[SevenNet-0+D3(BJ) (machine-learned potential)] orthorhombic BeHg3S2Se2 (space group Fmm2), biaxially strained by +2% in the (001) plane: average volume per atom = 24.0 Å3/atom
[PBEsol] trigonal Mn3HgS2Te2 (space group P3m1) (remark: not the ground state): average volume per atom = 26.1 Å3/atom
[r2SCAN] orthorhombic ZnSnO3 (space group Amm2): average volume per atom = 16.7 Å3/atom
[PET-OMat-S (machine-learned potential)] trigonal Cs3Bi2Br9 (space group P-3m1), biaxially strained by -3% in the (0001) plane: average volume per atom = 40.8 Å3/atom; vs expt.: unstrained Cs3Bi2Br9 (P-3m1): volume = 38.79 Å³/atom (diffraction)
[PBEsol] trigonal Ti3VC2Ga2 (space group P3m1): average volume per atom = 12.9 Å3/atom
[HSE06] tetragonal AgCuZnSiSe4 (space group I-4): average volume per atom = 23.0 Å3/atom
[MS-PBEl] Mo2CrMn3 (space group R-3m): average volume per atom = 12.3 Å3/atom
[HSE06] rhombohedral Sc2ZnTiO6 (space group R-3): average volume per atom = 11.2 Å3/atom